RhV<sub>3</sub>Te<sub>8</sub> (C2/m, no. 12) | r²SCAN+rVV10 | volume per atom: 26 Å³ per atom
buckhornite (Pb<sub>2</sub>BiAuTe<sub>2</sub>S<sub>3</sub>) | r²SCAN+rVV10 | volume per atom: 26 Å³ per atom [measured: volume = 26.33 Å³/atom (293 K, diffraction)]
AgCuF<sub>3</sub> (P6<sub>3</sub>/mmc, no. 194) | r²SCAN+U | volume per atom: 14 Å³ per atom
Ra2SrRhO6 (Fm-3m) | DFT-r2SCAN | volume per atom: 16 Å³ per atom